[r2SCAN] monoclinic Fe5B2 in C2/c, No. 15: average volume per atom = 9.8 A^3/atom
[r2SCAN+rVV10] Zn2TeSe in P3m1: average volume per atom = 25.3 A^3/atom
[r2SCAN] orthorhombic GaTa in Pnma, No. 62: average volume per atom = 16.2 A^3/atom
[r2SCAN+rVV10] monoclinic ZnCoLa3 in C2/m, No. 12: average volume per atom = 26.1 A^3/atom
[r2SCAN] half-Heusler TiPdSn in F-43m: average volume per atom = 19.6 A^3/atom
[r2SCAN] Mg2GeSe4 in Pnma: average volume per atom = 23.9 A^3/atom
[r2SCANh] trigonal Be2MgAs2 in P-3m1, No. 164: average volume per atom = 15.8 A^3/atom
[r2SCAN] IrCuAl2 in Fm-3m: average volume per atom = 13.3 A^3/atom
[r2SCAN] cubic InMoZr2 in Fm-3m, No. 225: average volume per atom = 20.3 A^3/atom
[r2SCAN+rVV10] hexagonal InSc2C in P63/mmc, No. 194: average volume per atom = 18.4 A^3/atom
[r2SCAN] cubic RhBiTe in P213, No. 198: average volume per atom = 23.6 A^3/atom
[r2SCAN] HfPtSi in Pnma: average volume per atom = 16.0 A^3/atom [lab value: volume = 15.91 Å³/atom (diffraction)]
[r2SCANh] InGa3N4 in Cm: average volume per atom = 12.3 A^3/atom
[PBE0] orthorhombic Lu2RaO4 in Cmcm, No. 63: average volume per atom = 15.6 A^3/atom
[HSE06] PrGaO3 in Pnma: average volume per atom = 11.7 A^3/atom
[r2SCAN] orthorhombic W2Ti3O12 in Pbcn, No. 60: average volume per atom = 16.4 A^3/atom
[r2SCAN] trigonal InMg2Sm3 in P-3m1, No. 164: average volume per atom = 28.2 A^3/atom
[r2SCAN] tetragonal ZnCu5P in P4/mmm, No. 123: average volume per atom = 12.6 A^3/atom
[r2SCAN] orthorhombic TaCuRb2Te4 in Fddd, No. 70: average volume per atom = 37.8 A^3/atom
[r2SCAN+rVV10] orthorhombic LaAsTe in Pnma, No. 62: average volume per atom = 28.6 A^3/atom [lab value: volume = 28.05 Å³/atom (153 K, diffraction)]
[r2SCAN+U] orthorhombic MoInO4 in Cmmm, No. 65: average volume per atom = 12.1 A^3/atom
[r2SCAN] cubic CdRh3B in Pm-3m, No. 221: average volume per atom = 13.9 A^3/atom
[HSE06] trigonal Zn7BaO8 in P3m1, No. 156: average volume per atom = 13.2 A^3/atom
[r2SCAN] rhombohedral Zn4Rh3 in R-3, No. 148: average volume per atom = 13.3 A^3/atom